Computed values

At the GGA-PBE level, tetragonal Li$_2$TaSbO$_6$ (space group P4/m, no. 83) (pressure: 6 GPa) shows a change in volume of -3.625 %.

At the r²SCAN level, trigonal Sn$_2$Si$_6$CGe$_7$ (space group P3m1, no. 156) shows a density of states within about 0.4 eV of the Fermi level of 0.110 states/eV per atom.

At the PBE+U level, Co3AsO7 (space group R3m) shows a largest spin moment on one atom of 2.980 μB.

At the GGA-PBE level, tetragonal CaCu$_2$O$_2$ (space group I4$_1$/amd, no. 141) (pressure: 10 GPa) shows a lattice constant a of 5.044 Å, a lattice constant c of 9.581 Å, a density of 5.426 g/cm³, a mean distance to the nearest neighbour of 1.928 Å, a shortest distance from Cu to its first shell of neighbours of 1.851 Å and a longest distance from Cu to its first shell of neighbours of 1.851 Å.

According to GGA-PBE, a two-dimensional (2D) nanosheet of vanadium disulfide (VS$_2$) has a magnetic moment of 0.33 μB/atom.

At the r²SCAN+rVV10 level, trigonal HfPtSSe$_3$ (space group P3m1, no. 156) shows a computed band gap of 0.54 eV.

According to PBE0@PBE, tetragonal BaSrZr$_2$O$_6$ (space group I4/mmm, no. 139) has a computed band gap of 5.77 eV.

According to PW91, hexagonal Sc$_2$GaAlO$_6$ (space group P$\bar{6}$m2, no. 187) ((0001)-plane biaxial strain: -3.6%) has an electron effective mass of 0.58 m_e.

At the GGA-PBEsol level, a two-dimensional (2D) nanosheet of tantalum(IV) sulfide (TaS$_2$) (isotropic in-plane strain of +1.2%) shows a computed band gap of 0.00 eV.

According to GGA-PBE, monoclinic silicon dioxide (SiO$_2$) (space group C2, no. 5) ((001)-plane biaxial strain: -2%) has an energy relative to the unstrained cell of 5.427 meV/atom and a mean in-plane stress, positive in tension of -2.287 GPa.

According to PBE+D3(BJ), In2TeSe (space group R3m) has a volume of 32.2 Å³/atom.

At the SevenNet-0 (machine-learned potential) level, CHf₂MoN₂ (space group P3̄m1, #164) (remark: without LO-TO splitting) shows a highest zone-center phonon of 536 cm-1.

At the GGA-PBE level, tetragonal Pb$_3$SnTe$_4$ (space group P4/mmm, no. 123) ((001)-plane biaxial strain: +1.2%) shows a lattice constant a of 4.669 Å, a lattice constant c of 13.08 Å, a density of 7.283 g/cm³, a mean distance to the nearest neighbour of 3.255 Å, a shortest distance from Sn to its first shell of neighbours of 3.227 Å and a longest distance from Sn to its first shell of neighbours of 3.302 Å.

According to GGA-PBE, rhombohedral AlInN$_2$ (space group R$\bar{3}$m, no. 166) has an electron effective mass of 0.16 m_e.

At the HSE06@PBE level, monoclinic CsRbCl$_8$ (space group Pc, no. 7) ((100)-plane biaxial strain: -1.5%) shows a computed smallest direct gap of 3.846 eV.

At the GGA-PBEsol level, orthorhombic V$_3$RuCo$_2$Si$_3$ (space group Imm2, no. 44) shows a lattice constant a of 3.865 Å, a lattice constant b of 11.92 Å, a lattice constant c of 5.414 Å, a density of 6.074 g/cm³, a mean distance to the nearest neighbour of 2.334 Å and a shortest distance from Ru to its first shell of neighbours of 2.317 Å.

At the GGA-PBEsol level, orthorhombic Zn$_7$HgSe$_6$Te$_2$ (space group Amm2, no. 38) shows a computed smallest direct gap of 0.622 eV.

Experiment gives MoB2 (P6/mmm) a bulk modulus of 317 GPa (powder, synchrotron XRD in a diamond anvil cell to 32.1 GPa). According to r²SCAN, hexagonal molybdenum diboride (MoB$_2$) (space group P6/mmm, no. 191) (using the VB$_2$ cell parameters) has a bulk modulus of 500 GPa.

At the GGA-PBEsol level, rhombohedral TeSO$_6$ (space group R$\bar{3}$, no. 148) (pressure: 1.5 GPa) shows a change in volume of -1.104 %.

As measured, unstrained Ti3Ir (Pm-3n) has a volume of 15.71 Å³/atom (diffraction). According to r²SCAN, A15 Ti$_3$Ir (space group Pm$\bar{3}$n, no. 223) (uniaxially strained by -2.4% along [111]) has a volume of 15.6 Å³/atom.

According to r²SCAN, rhombohedral TiNiSi$_4$ (space group R$\bar{3}$m, no. 166) has a density of states within about 0.2 eV of the Fermi level of 0.334 states/eV per atom.

According to revPBE, trigonal CdPbSSe (space group P3m1, no. 156) has an electron effective mass of 0.29 m_e.

At the GGA-PBEsol level, antiperovskite ErRh₃C shows a volume of 13.9 Å³/atom.

At the SevenNet-0 (machine-learned potential) level, TaInS2 (space group P-6m2) shows a volume of 21.6 Å³/atom.